spinel zinc gallate was studied in an optimally tuned hybrid (PBE-based), where its SR exact-exchange weight from optimal tuning equals 25.8 % and its Wannier spread Ω of the orbital used for tuning equals 1.21 Å².
Ni15ZnGe4 (P4/mmm) was studied in r2SCAN, where its shear modulus μ equals 98 GPa and its modulus of elasticity equals 254 GPa.
NaInTe2 (Ibam) (no spin) was studied in r2SCAN+rVV10, where its volume equals 30.9 A^3/atom. In the lab, NaInTe2 (I4/mcm) shows a volume of 31.53 Å³/atom (diffraction).
Within r2SCAN, YPdZn (Pnma) is found to have a bulk elastic modulus of 97 GPa.
GeAs2Se4 (R-3m) was studied in rev-vdW-DF2, where its mass density equals 5.59 g/cm3 and its energy relative to competing phases equals 4 meV/atom.
Pb5Hf2Ti3O15 (Pmm2) was studied in r2SCAN, where its net spin moment equals 0.00 μB/atom.
HgCd4Ga2Se8 (P2) was studied in r2SCAN+rVV10, where its volume equals 27.2 A^3/atom.
The (10-12) surface of Li5MgPb3 (P63/mcm) was studied in r2SCAN, where its surface formation energy equals 0.54 J/m².
ZrReFe (Amm2) was studied in r2SCAN, where its bulk elastic modulus equals 191 GPa.
Within HSE06, willemite (zinc silicate) is found to have a net spin moment of 0.00 μB/atom.
BiZr2NbO8 (P-1) was studied in r2SCAN+rVV10, where its net spin moment equals 0.00 μB/atom.
Within r2SCAN, a TbNi3Cu2(11-21) slab (P6/mmm) (no spin) is found to have a WF of 4.20 eV.